Simulation summary

formula	space group	theory	remark	mean atomic volume [A^3/atom]	measured
fcc Fe	Fm-3m	GGA-PBEsol	not the ground state; doubtful	10.0	volume = 11.89 Å³/atom (diffraction)